Simulation summary

Task: estimate the r2SCAN+U result for K2NaMoF6 [Fm-3m].
Answer: volume 15.3 Å³ per atom
In the lab, it shows a volume of 15.36 Å³/atom (diffraction).

Q: What does r2SCAN give for RbAgRuF6 [P312]?
A: The mean spins with what they induce (Ru) is 2 μB.